With PBEsol, we obtain for Au2ZnGa3 [#224] a volume of 18.4 Å³/atom.
With MACE-MPA-0 (machine-learned potential), we obtain for Ir8Li3ZnGe4 [#139] a volume of 13.4 Å³/atom.
Calculations on Nb2Ir3Ru3 [#164] with HSE06 yield a volume of 14.4 Å³/atom.
Calculations on Hf2ReRh [#123] with rSCAN yield a volume of 17.3 Å³/atom.
With EAM (force field), we obtain for Ta8Pt [#139] a volume of 17.9 Å³/atom.
With GFN1-xTB (tight binding), we obtain for α-Sn [#227] a volume of 34.4 Å³/atom. In the lab, it shows a volume of 34.19 Å³/atom (diffraction).
With MACE-MPA-0 (machine-learned potential), we obtain for MgAu4Sb2 [#136] a volume of 22.5 Å³/atom.
With HSE06, we obtain for LaAu4Ge3 [#123] a volume of 20.4 Å³/atom.
With r2SCAN, we obtain for FeIr2Co [#59] ((001)-plane biaxial strain: +1%) (remark: doubtful) a volume of 13.0 Å³/atom.
With EAM (force field), we obtain for Ti4CoCu [#123] (remark: doubtful: it relaxed to a cell whose proportions differ from the given one's by over 8%) a volume of 15.6 Å³/atom.
Calculations on BaAgN [#15] (+1.2% uniaxial deformation along [010]) with r2SCAN yield a volume of 22.9 Å³/atom.
With MACE-MPA-0 (machine-learned potential), we obtain for Pt2SnGeSe2 [#4] a volume of 20.1 Å³/atom.